DFT results

Task: estimate the hybrid DFT (HSE06) result for a Mg dopant on an Ag site (MgAg) in Ag2SnSSe2 in Cm (1/12 substitution).
Answer: calculated largest spacing between adjacent energy levels near the Fermi level 0.710 eV and calculated electronic gap between occupied and empty levels 0.000 eV

Q: What does RS-DDH give for neutral Se on the Te site (SeTe) (site 1 of 3) in HgAl2SeTe3 in P1 (cell size N_atoms = 35)?
A: The calculated largest spacing between adjacent energy levels near the Fermi level is 1.978 eV and the calculated electronic gap between occupied and empty levels is 1.978 eV.

Q: What does LC-ωPBE+SOC give for ordered Hf0.5Ti0.5S1.25Se0.75 in Pm?
A: The calculated largest spacing between adjacent energy levels near the Fermi level is 4.830 eV and the calculated electronic gap between occupied and empty levels is 4.830 eV.

Task: estimate the DFT (PBEsol) result for Li substituting for Zn (site 4 of 6) in Zn6S3Se2Te in P3m1 (1 in 18).
Answer: calculated largest spacing between adjacent energy levels near the Fermi level 0.867 eV and calculated electronic gap between occupied and empty levels 0.000 eV

When HgTe (zincblende, F-43m) is measured, the band gap is 0.0 eV (298 K, zero-gap, direct).
Q: What does mTASK give for cinnabar-type HgTe?
A: The calculated largest spacing between adjacent energy levels near the Fermi level is 1.361 eV and the calculated electronic gap between occupied and empty levels is 1.361 eV.

Q: What does DFT (LDA) give for ordered Ga0.5Al0.5As in P3m1?
A: The calculated largest spacing between adjacent energy levels near the Fermi level is 0.720 eV and the calculated electronic gap between occupied and empty levels is 0.720 eV.

Task: estimate the DFT (LDA) result for neutral Hf on the Pt site (HfPt) in HfTiPtS6 in P3m1 (cell size N_atoms = 36).
Answer: calculated largest spacing between adjacent energy levels near the Fermi level 0.306 eV and calculated electronic gap between occupied and empty levels 0.306 eV

Q: What does r2SCAN+D4 give for a neutral missing In atom (VIn) (site 3 of 4) in In2GaP2As in Cm (cell size N_atoms = 36)?
A: The calculated largest spacing between adjacent energy levels near the Fermi level is 0.905 eV and the calculated electronic gap between occupied and empty levels is 0.000 eV.

Task: estimate the DD-RSH-CAM result for LiZrPdAl in F-43m.
Answer: calculated largest spacing between adjacent energy levels near the Fermi level 0.857 eV and calculated electronic gap between occupied and empty levels 0.857 eV

Q: What does hybrid DFT (HSE06) give for Ga2Al2PAs3 in Amm2?
A: The calculated largest spacing between adjacent energy levels near the Fermi level is 1.965 eV and the calculated electronic gap between occupied and empty levels is 1.965 eV.

Q: What does DD-RSH-CAM give for a N dopant on an O site (NO) (site 1 of 2) in KNaWO2F4 in P4/nmm (25% N doping) (remark: doubtful: the k-mesh, or the interpolation on it, may be too coarse)?
A: The calculated largest spacing between adjacent energy levels near the Fermi level is 5.373 eV and the calculated electronic gap between occupied and empty levels is 5.373 eV.

Experiment gives undoped Sc2O3 (Ia-3) a band gap of 6.3 eV.
Task: estimate the DD-PBE0 result for a Ti dopant on a Sc site (TiSc) (site 2 of 3) in monoclinic Sc2O3 (1/18 substitution).
Answer: calculated largest spacing between adjacent energy levels near the Fermi level 2.776 eV, calculated electronic gap between occupied and empty levels 2.764 eV, total magnetic moment per cell 1 μ_B and largest on-site spin moment 0.730 μ_B